Computed values

[r2SCAN] ilmenite-type magnesium metagermanate (space group R3̄): lattice constant a = 4.945 Å, lattice constant c = 13.73 Å; vs experiment: a = 4.937, c = 13.741 Å (298 K, X-ray powder diffraction)
[rVV10] AgNCO (space group P2₁/m), In(Ag), 1 out of 8: lattice constant a = 3.289 Å, lattice constant b = 6.733 Å, lattice constant c = 5.630 Å, mean distance from the doped site to its 2 nearest neighbours = 2.696 Å, change in volume per atom = 3.277 %
[r2SCAN] AuCu₄ (space group Immm): lattice constant a = 2.674 Å, lattice constant b = 3.539 Å, lattice constant c = 13.48 Å, density = 11.75 g/cm³, mean distance to the nearest neighbour = 2.527 Å, shortest distance between two atoms = 2.490 Å
[r2SCAN] Ba2AgCu (space group R3m): lattice constant a = 4.665 Å, lattice constant c = 24.85 Å
[r2SCAN] strontium stannate (SrSnO₃) (space group Imma), Pd(Sn), 1 out of 6: lattice constant a = 5.685 Å, lattice constant b = 8.015 Å, lattice constant c = 5.749 Å, mean distance from the doped site to its 6 nearest neighbours = 2.024 Å, change in volume per atom = -1.245 %
[r2SCAN] Zr₂PtAu₃ (space group P4mm), Mo(Zr) (next to 6 Au and 4 Pt), 1 out of 8: lattice constant a = 3.537 Å, lattice constant c = 8.694 Å, mean distance from the doped site to its 10 nearest neighbours = 2.856 Å, change in volume per atom = -1.311 %
[r2SCAN] Sr2Ag4SbAs3 (space group C222), Sn substituting for As (8-fold site), 1 in 9: lattice constant a = 6.316 Å, lattice constant b = 6.365 Å, lattice constant c = 11.66 Å, mean distance from the doped site to its 8 nearest neighbours = 3.033 Å, change in volume per atom = 1.069 %
[PBEsol] URhGa (space group P6̄2m): lattice constant a = 6.734 Å, lattice constant c = 4.069 Å; vs experiment: a = 7.006 Å (295 K)